Calculated properties

With DFT (PBE), we obtain for tetragonal TaP₄ (space group No. 123) a density of states within about 0.4 eV of the Fermi level of 0.377 states/eV per atom.
Calculations on Hf2Zr3NbN6 (space group P3m1) (+3.6% shear strain between [1-100] and [0001]) with DFT (PBE) yield a density of states within about 0.4 eV of the Fermi level of 0.286 states/eV per atom.
Calculations on orthorhombic Cr₃Hf₂ZrN₆ (space group No. 38) with DFT (PBEsol) yield a density of states within about 0.4 eV of the Fermi level of 0.340 states/eV per atom, a spin polarisation near the Fermi level of 5.97 % and a largest spin moment on one atom of 2.549 μB.
Calculations on hexagonal Hf₆AlSiC₄ (space group No. 187) with AM05 yield a density of states within about 0.4 eV of the Fermi level of 0.259 states/eV per atom.
Calculations on HfWTi2O8 (space group Pmm2) (+1.5% biaxial strain in the (001) plane) with DFT (PBEsol) yield a density of states within about 0.4 eV of the Fermi level of 0.147 states/eV per atom, an energy relative to the unstrained cell of 4.008 meV/atom and a mean in-plane stress, positive in tension of 2.455 GPa.
Calculations on W3MoS4Te4 (space group Pm) (+3% uniaxial strain along [010], other dimensions held) with PBE+D3(BJ) yield a density of states within about 0.4 eV of the Fermi level of 0.321 states/eV per atom, an energy relative to the unstrained cell of 9.152 meV/atom and a uniaxial stress, positive in tension of 4.419 GPa.
With DFT-LDA, we obtain for C14 ScFe2 (space group P63/mmc) (+2% biaxial strain in the (0001) plane, other dimensions held) a density of states within about 0.4 eV of the Fermi level of 1.109 states/eV per atom, a spin polarisation near the Fermi level of -1.29 % and a largest spin moment on one atom of 1.381 μB.
With r2SCAN meta-GGA, we obtain for rhombohedral RuCo₂Ni₂Si₁₀ (space group No. 160) a density of states within about 0.4 eV of the Fermi level of 0.261 states/eV per atom.
With DFT (PBEsol), we obtain for Ba4As3 (space group I-43d) (remark: doubtful) a density of states within about 0.4 eV of the Fermi level of 0.659 states/eV per atom.
Calculations on orthorhombic HfZrTi₂Se₈ (space group No. 25) (-2% (001) biaxial strain) with GFN1-xTB (tight binding) (remark: doubtful: it relaxed to a cell whose proportions differ from the given one's by over 8%) yield a density of states within about 0.4 eV of the Fermi level of 0.915 states/eV per atom, an energy relative to the unstrained cell of 9.224 meV/atom and a mean in-plane stress, positive in tension of -2.978 GPa.
With DFT (PBE), we obtain for hexagonal LaAl₂B (space group No. 180) ([112̄0] axis strained uniaxially by +2%) a density of states within about 0.4 eV of the Fermi level of 0.486 states/eV per atom, an energy relative to the unstrained cell of 2.368 meV/atom and a uniaxial stress, positive in tension of 2.092 GPa.
With r2SCAN meta-GGA, we obtain for TiMo2SnS8 (space group C2/m) a density of states within about 0.4 eV of the Fermi level of 0.476 states/eV per atom.
Calculations on Co (space group Fm-3m) (spins alternating (111) planes) with PW91 yield a density of states within about 0.4 eV of the Fermi level of 2.302 states/eV per atom and a largest spin moment on one atom of 0.000 μB. Measurements on Co (cubic close-packed (fcc), nanocrystalline, Fm-3m) find an ordered moment of 1.8 μB (film, 21.6 nm, for Co, 300 K, SQUID magnetometry).
With RPBE, we obtain for TiNb3O8 (space group Immm) (-3% biaxial strain in the (001) plane, other dimensions held) a density of states within about 0.4 eV of the Fermi level of 0.345 states/eV per atom.
With r2SCAN meta-GGA, we obtain for monoclinic MgCdCu₂O₄ (space group No. 6) (Pm ordering, 62% unlike pairs) (remark: doubtful) a density of states within about 0.4 eV of the Fermi level of 0.340 states/eV per atom and a spin polarisation near the Fermi level of -82.64 %.
Calculations on MgCr4S8 (space group R3m) with DFT-LDA yield a density of states within about 0.4 eV of the Fermi level of 0.430 states/eV per atom, a spin polarisation near the Fermi level of 80.59 % and a largest spin moment on one atom of 2.580 μB.
With DFT (PBEsol), we obtain for hexagonal Nb₃VSe₆ (space group No. 182) ([11̄00] axis strained uniaxially by +2.25%) a density of states within about 0.4 eV of the Fermi level of 0.208 states/eV per atom, a spin polarisation near the Fermi level of 61.78 %, a largest spin moment on one atom of 1.752 μB, an energy relative to the unstrained cell of 4.430 meV/atom and a uniaxial stress, positive in tension of 3.332 GPa.
Calculations on TiNb2Mo3N6 (space group P3m1) (+2.25% shear strain between [11-20] and [1-100]) with DFT (PBE) yield a density of states within about 0.4 eV of the Fermi level of 0.430 states/eV per atom.
With DFT (PBEsol), we obtain for trigonal WMoRh₃Al₇ (space group No. 149) (remark: doubtful) a density of states within about 0.4 eV of the Fermi level of 0.647 states/eV per atom.
With DFT-LDA, we obtain for WTi3Se5TeS2 (space group P3m1) (+1.5% shear strain between [1-100] and [0001]) a density of states within about 0.4 eV of the Fermi level of 0.449 states/eV per atom.
With DFT (PBE), we obtain for tetragonal Ti₅CoSb₂ (space group No. 140) a density of states within about 0.4 eV of the Fermi level of 1.277 states/eV per atom.
Calculations on Mn2AgAl (space group P4/mmm) (spins alternating (100) planes) with DFT (PBEsol) yield a density of states within about 0.4 eV of the Fermi level of 0.787 states/eV per atom, a largest spin moment on one atom of 2.848 μB and an energy relative to the ferromagnetic start of 30.57 meV per Mn atom.
Calculations on orthorhombic Ta₂NbN₃ (space group No. 44) ([001] axis strained uniaxially by +3.6%) with r2SCAN meta-GGA yield a density of states within about 0.4 eV of the Fermi level of 0.064 states/eV per atom.
Calculations on trigonal GeSi₂C₂Sn (space group No. 156) ([112̄0] axis strained uniaxially by +1.6%) with r2SCAN meta-GGA yield a density of states within about 0.4 eV of the Fermi level of 0.090 states/eV per atom, an energy relative to the unstrained cell of 2.050 meV/atom and a uniaxial stress, positive in tension of 2.745 GPa.